DFT results

crystal  symmetry  case  functional  remark  result  experimental value
rhombohedral TiCr<sub>3</sub>O<sub>6</sub>  R3, #146  -  MACE-MPA-0 (machine-learned potential)  -  bulk elastic modulus 155 GPa  -
monoclinic PdPtSi<sub>2</sub>  P2<sub>1</sub>/m, #11  at the lattice parameters of PdNiSi<sub>2</sub>  PBE  -  mean nearest-neighbor separation 2.394 angstrom; ⟨d<sub>NN</sub>⟩ (Pt site, 6-fold coordination) 2.454 angstrom  -
cubic Sr<sub>2</sub>TiPbO<sub>6</sub>  Fm-3m, #225  -  revPBE  -  calculated E<sub>g</sub>^dir 1.704 eV  -
tetragonal BaTiO<sub>2</sub>S  P4/mmm, #123  at the lattice parameters of PbTiO<sub>2</sub>S  PBE  -  calculated E<sub>g</sub>^dir 1.058 eV  -
trigonal InGaAlAs<sub>3</sub>  P3m1, #156  -  optB88-vdW  -  formation enthalpy -0.37 eV atom⁻¹  -
tetragonal ordered Hf<sub>0.25</sub>Zr<sub>0.75</sub>SiSe  I4mm, #107  -  MACE-MPA-0 (machine-learned potential)  doubtful: it relaxed to a cell whose proportions differ from the given one's by over 8%; without LO-TO splitting  highest Γ-point phonon frequency 299 cm-1  -
Zr2GeO6  P-3m1  -  PBE  -  formation enthalpy -2.51 eV atom⁻¹  -
orthorhombic BaPbZr<sub>2</sub>O<sub>6</sub>  Pmm2, #25  uniaxial strain ∥ [100]: -2.4%  PBE  -  ΔE vs. the undeformed cell 5.743 meV atom⁻¹; tension-positive uniaxial stress -4.981 GPa  -
cubic YAu<sub>2</sub>Tl  Fm-3m, #225  -  MACE-MPA-0 (machine-learned potential)  without LO-TO splitting  highest Γ-point phonon frequency 110 cm-1  -
cubic Si<sub>3</sub>C<sub>5</sub>  P-43m, #215  -  PET-OMAD-S (machine-learned potential)  -  bulk elastic modulus 232 GPa  -
tetragonal Sr<sub>2</sub>SnTiO<sub>6</sub>  I4/m, #87  under biaxial strain of -1% in the (100) plane  PBEsol  without LO-TO splitting  highest Γ-point phonon frequency 802 cm-1  -
beta-Ge<sub>3</sub>N<sub>4</sub>  -  -  PBEsol  -  lattice parameter a 8.050 angstrom; lattice parameter c 3.082 angstrom; ρ 5.258 g/cm3; mean nearest-neighbor separation 1.836 angstrom; shortest Ge–neighbor distance in the first coordination shell 1.833 angstrom; longest Ge–X distance (X = first-shell neighbor) 1.848 angstrom  a = 8.038, c = 3.074 Å (powder); Ge3N4 (hexagonal): density = 5.25 g/cm³ (powder, 298 K)
HfTiS4  P-3m1  +1% biaxial strain in the (0001) plane  HSE06  -  calculated E<sub>g</sub>^dir 1.205 eV  -
orthorhombic tridymite (SiO<sub>2</sub>)  C222<sub>1</sub>, #20  uniaxial strain ∥ [001]: -1%  MACE-MPA-0 (machine-learned potential)  -  volume 15.7 A^3/atom  unstrained SiO2 (C2221): volume = 15.08 Å³/atom (diffraction)
tetragonal RuNiGe<sub>2</sub>  P4/mmm, #123  -  PET-OMat-S (machine-learned potential)  -  volume 13.5 A^3/atom  -
awaruite (Ni<sub>3</sub>Fe)  -  -  PBE  -  DOS near E<sub>F</sub> (about ±0.2 eV) 0.733 states/eV per atom; spin polarization P close to the Fermi level -57.77 %; highest spin magnetic moment among all atomic sites 2.864 Bohr magnetons  ordered moment = 3 μB (for Fe, ordered alloy, approximate value, neutron scattering)
tetragonal Li<sub>4</sub>SrSe<sub>2</sub>I<sub>2</sub>  P4/mmm, #123  -  PBEsol  -  bulk elastic modulus 24 GPa  -
orthorhombic Te  Cmmm, #65  -  LDA  doubtful: it includes the strain energy of another functional's geometry  E − E(P3121) 18.69 meV atom⁻¹  -
orthorhombic InAlO<sub>3</sub>  Imma, #74  -  SevenNet-0 (machine-learned potential)  -  bulk elastic modulus 177 GPa  -
HgMgSeTe  R3m  -  RPBE  -  G<sub>Hill</sub> 11.92 GPa; modulus of elasticity (Hill average) 32.18 GPa; elastic tensor component C<sub>11</sub> 57.22 GPa; elastic tensor component C<sub>12</sub> 28.68 GPa; elastic tensor component C<sub>13</sub> 23.30 GPa; elastic tensor component C<sub>33</sub> 56.33 GPa  -
orthorhombic YScIn<sub>2</sub>N<sub>4</sub>  Pmm2, #25  -  mBJ  doubtful  hole effective mass (harmonic mean over directions) 0.753 m_e  -
PtSSe  -  2D form, +1.2% in-plane biaxial strain  LDA  -  calculated E<sub>g</sub> 1.41 eV  -
monoclinic In<sub>3</sub>NPAs  Cm, #8  -  MACE-MPA-0 (machine-learned potential)  -  elastic Debye temperature θ<sub>D</sub> 248.3 K  -
trigonal ordered HgS<sub>0.25</sub>Se<sub>0.5</sub>Te<sub>0.25</sub>  P3m1, #156  -  Stillinger-Weber (force field)  without LO-TO splitting  highest Γ-point phonon frequency 330 cm-1  -
trigonal LaIn<sub>2</sub>N<sub>3</sub>  P-3m1, #164  -  r2SCAN  -  bulk elastic modulus 154 GPa  -
monoclinic Ga<sub>6</sub>Se<sub>7</sub>  P2<sub>1</sub>/m, #11  -  PET-OMAD-S (machine-learned potential)  doubtful: it relaxed to a cell whose proportions differ from the given one's by over 8%  G<sub>Hill</sub> 18.57 GPa; modulus of elasticity (Hill average) 46.80 GPa; Poisson's ratio ν<sub>H</sub> in the Hill approximation 0.260; polycrystalline longitudinal sound velocity 3.186 km/s; polycrystalline transverse sound velocity 1.814 km/s; elastic Debye temperature θ<sub>D</sub> 214.3 K  -
bixbyite-type Al<sub>2</sub>O<sub>3</sub>  -  -  PET-MAD-S 1.6 (machine-learned potential)  -  volume 8.8 A^3/atom  Al2O3 (R-3c): volume = 8.49 Å³/atom (diffraction)
cubic ZrOSe  F-43m, #216  -  rSCAN  -  volume 17.6 A^3/atom  -
hexagonal MnSe  P6<sub>3</sub>/mmc, #194  -  MACE-MPA-0 (machine-learned potential)  -  volume 20.1 A^3/atom  MnSe (P63mc): volume = 24.70 Å³/atom (diffraction)
NiAs-type MnSb  P6<sub>3</sub>/mmc, #194  -  PBE  -  ρ 7.269 g/cm3; mean nearest-neighbor separation 2.741 angstrom; lattice parameter a 4.082 angstrom; lattice parameter c 5.593 angstrom; ⟨d<sub>NN</sub>⟩ (Mn site, 8-fold coordination) 2.755 angstrom  density = 6.9 g/cm³, a = 4.12, c = 5.78 Å (NiAs type, composition may deviate from nominal)
orthorhombic Ga<sub>3</sub>PAsSb  Imm2, #44  -  PET-OMAD-S+D3(BJ) (machine-learned potential)  without LO-TO splitting  highest Γ-point phonon frequency 338 cm-1  -
rhombohedral Cr<sub>2</sub>S<sub>3</sub>  R-3, #148  -  LDA  -  lattice parameter a 5.671 angstrom; lattice parameter c 15.96 angstrom; ρ 4.488 g/cm3; mean nearest-neighbor separation 2.303 angstrom  a = 5.939, c = 16.65 Å (rhombohedral), density = 3.77 g/cm³ (rhombohedral)